Calculated properties

Crystal; Space group; System; Theory; Remark; Result; experiment
Ba2CoMoO6; Fm-3m; -; DFT-r2SCAN; -; energy of formation -2.5 eV per atom; -
clinosafflorite (CoAs2); -; -; DFT-r2SCAN; -; "elongation of the equilibrium shape 1.06; flatness of the equilibrium shape 1.19; share of the equilibrium shape on its main form of face 24 %; mean surface energy of the equilibrium shape 1.31 J/m²; formation energy of a 5 nm particle -0.112 eV per atom; sphericity of the equilibrium shape 0.91"; -
Hf2InC MAX phase; -; spin-restricted; DFT-r2SCAN; -; energy of formation -0.8 eV per atom; -
GdRhIn; P-62m, hexagonal; -; DFT-r2SCAN; -; volume 21 Å³ per atom; volume = 21.29 Å³/atom (diffraction)
La2SnTe; Cmcm; -; DFT-r2SCAN; -; "density 6.51 g/cm³; energy above competing phases 41 meV/atom; cohesive energy 4.74 eV/atom; states at Fermi level 0.52 per eV per atom"; -
Y4C7; P21/c; interstitial Si; DFT-r2SCAN; may include the filling of a band; binding energy of one added Si atom -2.81 eV; -
La3CoSn7; Amm2, orthorhombic; (001)-oriented surface; DFT-r2SCAN; on the La side of (001), next to La; energy of H2O's fragments side by side in r2SCAN -2.05 eV; -
Zr15N16; P-1, triclinic; (13-1)-oriented surface; DFT-r2SCAN; -; surface energy 1.5 J/m²; -
NiTeO4; P2_1/c, monoclinic; -; r²SCAN+U; -; net moment 0.0 μB per atom; -
Hf3InN; Cmcm, orthorhombic; -; DFT-r2SCAN; -; "surface energy of the lowest termination of the easiest face at the N-rich limit 1.43 J/m²; work function of the lowest termination of the easiest face at the N-rich limit 4.23 eV"; -
Li6Mn15O32; P-1; -; r²SCAN+U; -; "density 4.22 g/cm³; energy above competing phases 60 meV/atom; states at Fermi level 0.10 per eV per atom"; -
KV3O7; Pmmn, orthorhombic; -; DFT-HSE06; -; calculated band gap 1.6 eV; -
KZnAs; P6_3/mmc, hexagonal; (0001)-oriented surface; r²SCAN+rVV10; may be polar; surface energy 0.9 J/m²; -
TlScZrSe5; Cmcm, orthorhombic; light: sun, lifetime: 1, gap: HSE06, bands: semilocal; HSE06, with r²SCAN's spin-orbit correction; -; calculated band gap in the cell 1.19 eV; -
Ca2NdNbO6; Pc, monoclinic; -; DFT-HSE06; 4f levels left out; "calculated least direct gap 5.48 eV; calculated band gap with spin-orbit coupling 5.33 eV"; -
BaTa2O6; P-31m, trigonal; -; HSEsol; -; net moment 0.0 μB per atom; -
KGeP; P6_3mc, hexagonal; -; r²SCAN+rVV10; -; volume 25 Å³ per atom; -
Sr7W16AsO48; P1, triclinic; -; r²SCAN+U; -; volume 14 Å³ per atom; -
Ru3Ir7; C2/m, monoclinic; -; DFT-r2SCAN; -; "density 19.59 g/cm³; energy above competing phases 2 meV/atom; cohesive energy 6.89 eV/atom; states at Fermi level 0.83 per eV per atom"; -
TiGe2O6; P4_2/mnm, tetragonal; -; r²SCAN+rVV10; -; bulk modulus 252 GPa; -
ordered InTe0.5Se0.5; P-6m2, hexagonal; -; DFT-r2SCAN; -; volume 34 Å³ per atom; -
beta-Y2Si2O7; C2/m, monoclinic; -; DFT-r2SCAN; -; electronic permittivity by r2SCAN 3.06; -
GaSiTe; R-3m; (0001) surface; the study of adsorption in HSE06+D4 (starting from r²SCAN+rVV10's structures); -; adsorption energy of H by HSE06+D4 1.91 eV; -
Hf2C; P-3m1; (01-13) surface; DFT-r2SCAN; -; surface energy 2.1 J/m²; -